Computed values

[DFT-HSE06] rhombohedral chromium(VI) fluoride (CrF6) (#148): calculated minimum direct energy gap = 3.45 eV, calculated E_g (with SOC) = 3.38 eV
[DFT-HSE06] tetragonal Cd2NiF6 (#136): calculated minimum direct energy gap = 4.55 eV
[DFT-HSE06] monoclinic CaIn6Te10 (#5): calculated minimum direct energy gap = 1.70 eV, calculated E_g (with SOC) = 1.52 eV, calculated E_g^dir (with SOC) = 1.52 eV
[DFT-r2SCAN] monoclinic CaScAlSiO6 (#14): calculated minimum direct energy gap = 5.65 eV
[r2SCAN+rVV10] KCmSe2 (R-3m): calculated minimum direct energy gap = 2.34 eV
[DFT-HSE06] triclinic C9H12O3 (#2): calculated minimum direct energy gap = 5.16 eV, calculated E_g (with SOC) = 5.15 eV
[DFT-HSE06] C30H22 (P-1): calculated minimum direct energy gap = 4.07 eV, calculated E_g (with SOC) = 3.95 eV
[DFT-HSE06] orthorhombic potassium calcium trifluoride (#62): calculated minimum direct energy gap = 8.99 eV, calculated E_g (with SOC) = 8.96 eV; vs observed: band gap = 10.86 eV
[DFT-HSE06] monoclinic Cs2Li2US4 (#12): calculated minimum direct energy gap = 2.68 eV
[r2SCAN+rVV10] KH7C3O3 (C2/m): calculated minimum direct energy gap = 4.85 eV
[DFT-HSE06] ilmenite-type LiNbO3 (R-3): calculated minimum direct energy gap = 5.50 eV, calculated E_g (with SOC) = 5.50 eV; vs observed: LiNbO3 (R3c): smallest direct gap = 4.12 eV (optical absorption), band gap = 3.95 eV (optical absorption)
[DFT-HSE06] monoclinic Na5GeP3 (#14): calculated minimum direct energy gap = 1.86 eV, calculated E_g (with SOC) = 1.75 eV
[r2SCAN+rVV10] Rb3Sc2NpS6 (C2/m): calculated minimum direct energy gap = 0.74 eV, calculated E_g (with SOC) = 0.67 eV
[DFT-r2SCAN] SrSmCuSe2S (Cmcm) (remark: 4f levels left out): calculated minimum direct energy gap = 1.58 eV
[DFT-HSE06] tetragonal cesium tetraiodogallate (CsGaI4) (#82): calculated minimum direct energy gap = 3.95 eV, calculated E_g (with SOC) = 3.34 eV, calculated E_g^dir (with SOC) = 3.72 eV
[DFT-HSE06] cubic potassium calcium trichloride: calculated minimum direct energy gap = 6.44 eV, calculated E_g (with SOC) = 6.12 eV